First-principles data

AgAlO2 in P63/mmc, +4.5% biaxial strain in the (0001) plane | GGA-PBE | mean electronic relative permittivity: 5.601 | long-wavelength refractive index (mean over directions): 2.367 | birefringence (extraordinary less ordinary index): -0.152
ordered Ba3Si0.5Ge0.5O5 in I-42m, under biaxial strain of +1% in the (110) plane | GGA-PBEsol | energy relative to the unstrained cell: 1.304 meV/atom | mean in-plane stress, positive in tension: 1.352 GPa
Ir5Sn7 in I4mm, -4.5% equibiaxial strain in (001), other strain components zero | GGA-PBE | mean distance to the nearest neighbour: 2.584 Å | shortest distance from Sn to its first shell of neighbours: 2.537 Å | longest distance from Sn to its first shell of neighbours: 3.278 Å
CsSb4F13 in I-4 | SevenNet-0 (machine-learned potential) | lowest optical phonon at the zone centre (negative if imaginary): -30.96 cm⁻¹
AlNbO4 in Cmmm, under biaxial strain of +2.4% in the (010) plane | GGA-PBE | longest distance from O to its first shell of neighbours: 2.011 Å | strain normal to the (010) plane: -1.549 %
ZrCl4 in P2/c | PBE+D3(BJ) | static dielectric constant: 6.1
PdZnAl4 in I422, +1.2% biaxial strain in the (100) plane | AM05 | computed band gap: 0.00 eV
Pb2HfSnO6 in I4/m | GGA-PBE | density: 9.551 g/cm³ | mean distance to the nearest neighbour: 2.202 Å | lattice constant a: 5.803 Å | lattice constant c: 8.340 Å | mean distance from the Sn site to its 6 nearest neighbours: 2.088 Å
LaAu3SiAl in P2/m, -4.5% uniaxial strain along [100] | GGA-PBE | density of states within about 0.2 eV of the Fermi level: 0.375 states/eV per atom | energy relative to the unstrained cell: 15.15 meV/atom | uniaxial stress, positive in tension: -5.603 GPa
ordered Cd0.5Zn0.5O in P3m1, under biaxial strain of +1% in the (0001) plane | HSEsol (remark: doubtful: it includes the strain energy of another functional's geometry) | energy relative to the unstrained cell: 6.694 meV/atom
Mg3Al2N4 in C2/c | HSE06@PBE | computed smallest direct gap: 4.048 eV
cubic Ca3PCl3, [110], [001] shear strain component = +1.2% | GGA-PBEsol | mean distance to the nearest neighbour: 2.813 Å | shortest distance from Cl to its first shell of neighbours: 2.813 Å | longest distance from Cl to its first shell of neighbours: 2.813 Å
AuAg9InSn in P4mm | PET-OMAD-S (machine-learned potential) | shear modulus (Hill average): 28.60 GPa | Young's modulus (Hill average): 78.68 GPa | elastic constant C11: 132.1 GPa | elastic constant C12: 92.05 GPa | elastic constant C13: 92.46 GPa | elastic constant C33: 130.9 GPa
ordered Ge0.25Si0.75O2 in P2/m, +3% equibiaxial strain in (001), other strain components zero | SevenNet-l3i5 (machine-learned potential) | energy relative to the unstrained cell: 30.02 meV/atom | mean in-plane stress, positive in tension: 18.17 GPa
GaSb | GGA-PBE | density: 5.322 g/cm³ | mean distance to the nearest neighbour: 2.687 Å | lattice constant a: 6.206 Å | mean distance from the Sb site to its 4 nearest neighbours: 2.687 Å; vs experiment: density 5.61 g/cm³ (zincblende, 298 K), a = 6.095 Å (zincblende, 77 K)
MgPbAl4O8 in F-43m, in the MgCdAl4O8 lattice | GGA-PBEsol (remark: doubtful) | hole mass (harmonic mean over directions): 1.827 m_e
InAlNSb in R3m | GGA-PBE (remark: doubtful) | mean Fermi velocity: 3.961 10⁵ m/s
α-Ga2O3 | GGA-PBE (remark: doubtful: it includes the strain energy of another functional's geometry) | formation energy: -1.77 eV/atom; vs experiment: Ga2O3 (C2/m): formation enthalpy -1089.8 kJ/mol (298 K)
TiOHCl in Pmm2, -0.8% biaxial strain in the (001) plane | MACE-MPA-0 (machine-learned potential) | volume: 12.6 Å³/atom
Cd2SeSO6 in Pm | GGA-PBEsol | hole mass (harmonic mean over directions): 1.253 m_e
Pb3SSe2 in Immm, +2.4% biaxial strain in the (001) plane, other dimensions held | GGA-PBE | mean distance to the nearest neighbour: 3.089 Å | shortest distance from S to its first shell of neighbours: 3.053 Å | longest distance from S to its first shell of neighbours: 3.152 Å
Bi4S3Te3 in P2/m | PBE+D3(BJ) | shear modulus (Hill average): 21.22 GPa | Young's modulus (Hill average): 52.94 GPa
In3P2Sb in Imm2 | MS2 (remark: doubtful: so small a gap may close between the k-points) | computed band gap: 0.07 eV
PtSSe, sheet, +2% biaxial strain in its plane | GGA-PBEsol (remark: doubtful) | ionization energy: 6.30 eV
ScGaO3 in C2/m, uniaxial strain ε = -3% along [100] | GGA-PBEsol | mean electron effective mass: 0.43 m_e
Fe7Ni in Im-3m, uniaxial strain ε = +1.5% along [110] | GGA-PBE | net magnetic moment: 2.27 μB/atom
ZrCoAs in P42/mmc | GGA-PBE | density of states within about 0.4 eV of the Fermi level: 0.729 states/eV per atom | energy relative to the F-43m order: 439.6 meV/atom
La3FeAl2O9 in P4/mmm, -3% biaxial strain in the (001) plane, other dimensions held | GGA-PBEsol (remark: doubtful) | largest spin moment on one atom: 1.971 μB | energy relative to the unstrained cell: 34.62 meV/atom
MgSnSiO5 in Amm2 | rigid-ion Morse (force field) | volume: 11.4 Å³/atom
rutile TiO2 in P42/mnm, under biaxial strain of -2% in the (001) plane | PET-OMat-S (machine-learned potential) | lowest optical phonon at the zone centre (negative if imaginary): -99.25 cm⁻¹
MnB in Cmcm | PET-OMat-S (machine-learned potential) | volume: 8.3 Å³/atom; vs experiment: MnB (Pnma): volume 8.59 Å³/atom (300 K, diffraction)
CaF2 in Fm-3m, +4.5% shear strain between [001] and [110] | r²SCAN (remark: doubtful) | hole mass (harmonic mean over directions): 1.989 m_e